Computed values

DFT-PBE gives TiOF2 (P4/mmm) a calculated energy band gap of 2.23 eV. When TiOF2 (cubic, Pm-3m) is measured, the band gap is 2.97 eV (powder, UV-Vis diffuse reflectance).

DFT-PBE predicts that Zn4S3Te (Cm) (at 6 GPa) has a conduction-band effective mass of 0.17 m₀.

WC gives Hf5ZrN6 (P-6m2) (at 16 GPa) an average DOS within approximately ±0.4 eV of the Fermi level of 0.239 states/eV per atom.

rSCAN gives GaAlAsSb (P3m1) (at 1.5 GPa) a mean atomic volume of 25.3 Å³ per atom.

DFT-PBE gives Cd2ZnS3 (P3m1) a crystal density of 4.444 g/cc, a mean nearest-neighbour distance of 2.460 Å, an a-axis lattice constant of 4.071 Å, a cell parameter along the c axis of 10.06 Å and a mean bond length between the S site and its 4 nearest neighbours of 2.503 Å.

PW91 gives rutile SnO2 (P42/mnm) (ε_[100] = -0.75%, uniaxial) a calculated energy band gap of 0.68 eV. Experiment gives SnO2 (P42/mnm) a band gap of 3.7 eV (n-type).

DFT (LDA) gives a nanosheet of WReS4 (uniaxial ΔL/L_0 = -2% along the in-plane direction orthogonal to a shortest lattice vector) an average DOS within approximately ±0.2 eV of the Fermi level of 0.491 states/eV per atom, a strain-induced change in total energy of 3.643 meV per atom and a uniaxial stress as force per unit width (positive for tension) of -1.889 N/m.

DFT-PBE gives ordered Mg0.5Zn0.5O (R-3m) (ε_[0001] = -1.2%, uniaxial) (remark: without LO-TO splitting) a top zone-centre optical mode of 526 cm-1.

DFT-r2SCAN predicts that BiSbSe3 (R3m) (P = 8 GPa) has a mean atomic volume of 23.9 Å³ per atom.

DFT-PBEsol gives AlCu (R-3m) (ε = +2.4% along [0001], all other strain components zero) a lowest zone-center optical phonon frequency (negative if imaginary) of 158.8 cm-1.

PET-OMat-S (machine-learned potential) predicts that ordered Cd0.5Hg0.5Te (R3m) (ε_[0001] = +3%, uniaxial) has a strain-induced change in total energy of 4.925 meV per atom and an axial stress under uniaxial loading (tensile positive) of 1.460 GPa.

DFT-PBE predicts that V9Ni2P4 (P4/mbm) has a net magnetization of 0.00 μB per atom.